Computed values

| Crystal | Space group | System | Method | Remark | Result | experiment |
|---|---|---|---|---|---|---|
| SnSSe | - | 2D sheet | hybrid DFT (HSE06) | - | calculated smallest direct gap 2.109 eV | - |
| B2 ZrRu | - | - | DFT (r2SCAN) | - | volume 17.3 Å³/atom | volume = 17.21 Å³/atom (diffraction) |
| orthorhombic MoVC2 | No. 51 | - | PET-MAD-S 1.6 (machine-learned potential) | - | formation energy -0.17 eV/atom | - |
| rhombohedral SnSi4C3Ge2 | No. 160 | under an applied pressure of 8 GPa | DFT (PBE) | - | calculated band gap 0.00 eV | - |
| monoclinic WMo2S6 | No. 8 | - | HSE06@PBE | - | calculated smallest direct gap 1.801 eV | - |
| tetragonal SrHfSb2Se2 | No. 99 | - | DFT (r2SCAN) | - | volume 25.8 Å³/atom | - |
| MgTi2O4 | Fd-3m | - | LDA (VWN) | doubtful | magnetic moment 0.00 μB/atom | - |
| hexagonal ordered W0.5Mo0.5Se2 | No. 187 | - | r²SCAN+rVV10 | - | volume 20.7 Å³/atom | - |
| rhombohedral PtCu6 | No. 166 | - | DFT (r2SCAN) | - | density of states within about 0.2 eV of the Fermi level 0.314 states/eV per atom | - |
| tetragonal ordered ZnSe0.5S0.5 | No. 115 | +2% (001) biaxial strain | CHGNet 0.3.0 (machine-learned potential) | without LO-TO splitting | highest zone-center phonon 249 cm-1 | - |
| zinc-blende cadmium(II) telluride | No. 216 | - | GW (G0W0@PBE) | - | calculated band gap 1.46 eV | band gap = 1.44 eV (298 K) |
| Cu3In5 | Pm | -1.5% biaxial strain in the (001) plane | DFT (PBE) | - | density of states within about 0.2 eV of the Fermi level 0.346 states/eV per atom | - |
| Sc2O2S | I4/mmm | - | SevenNet-0 (machine-learned potential) | - | lowest optical phonon at the zone centre (negative if imaginary) -67.02 cm⁻¹ | - |
| beta-lutetium disilicate | - | +2.4% [100] uniaxial strain | revPBE+D3 | - | calculated smallest direct gap 4.863 eV | unstrained Lu2Si2O7 (C2/m): optical gap = 7.15 eV (10 K, exciton peak in synchrotron VUV luminescence excitation) |
| cubic Cr3Si (trichromium silicide) | No. 225 | +2% (110) biaxial strain | MS2 | doubtful | calculated band gap 0.00 eV | unstrained Cr3Si (A15, Pm-3n): band gap = 0 eV (metallic, no gap) |
| LuOCl | P4/nmm | - | DFT (r2SCAN) | doubtful: it relaxed to a cell whose proportions differ from the given one's by over 8% | calculated smallest direct gap 5.153 eV | - |
| monoclinic Ga3PAs2 | No. 9 | +1.5% (010) biaxial strain | DFT (LDA) | - | electron effective mass 0.04 m_e | - |
| tetragonal TlGaTe2 (thallium gallium ditelluride) | No. 140 | - | PET-OMAD-S (machine-learned potential) | - | volume 29.4 Å³/atom | volume = 30.48 Å³/atom (diffraction) |
| Ta2W3MoN6 | Amm2 | +3% uniaxial strain along [010] | DFT (PBE) | - | calculated band gap 0.00 eV | - |
| tetragonal Sr3Hf2SnO9 | No. 123 | under an applied pressure of 5 GPa | DFT (r2SCAN) | - | calculated band gap 4.12 eV | - |
| Ta3Nb5N8 | P3m1 | - | DFT (PBE) | - | density of states within about 0.4 eV of the Fermi level 0.102 states/eV per atom | - |
| Nb2C | Pnma | -1.6% uniaxial strain along [010] | vdW-DF-cx | - | volume 13.8 Å³/atom | - |
| D022 MoAl3 | - | - | DFT (PBEsol) | - | volume 14.8 Å³/atom | MoAl3 (Cm): volume = 15.11 Å³/atom (diffraction) |
| orthorhombic TaWN2 | No. 25 | +1.5% (100) biaxial strain | DFT (r2SCAN) | - | density of states within about 0.2 eV of the Fermi level 0.399 states/eV per atom; mean Fermi velocity 4.950 10⁵ m/s | - |
| tetragonal ordered InP0.5As0.25Sb0.25 | No. 115 | +1.5% (001) biaxial strain | GFN1-xTB (tight binding) | - | volume 28.9 Å³/atom | - |
| Cs2CdSeSO6 | R3m | at 4.5 GPa | DFT (r2SCAN) | - | calculated band gap 4.22 eV | - |
| orthorhombic InAl2 | No. 71 | - | PET-MAD-S 1.6 (machine-learned potential) | - | bulk modulus 62 GPa | - |
| KRbAu2 | Fm-3m | - | DFT (PBE) | - | bulk modulus 13 GPa | - |
| cubic Sb (elemental antimony) | No. 225 | - | DFT (PBE) | - | volume 27.4 Å³/atom | volume = 24.49 Å³/atom (diffraction) |
| monoclinic Li2P3 | No. 12 | - | DFT (LDA) | - | hole mass (harmonic mean over directions) 0.690 m_e | - |
| tetragonal Ba2ZrSnO6 | No. 123 | - | DFT (PBE) | - | elastic constant C33 272.4 GPa; elastic constant C44 87.66 GPa | - |
| monoclinic SrZrCo4Ge4 | No. 12 | +2.25% (010) biaxial strain | PBE+D2 | - | density of states within about 0.2 eV of the Fermi level 0.665 states/eV per atom | - |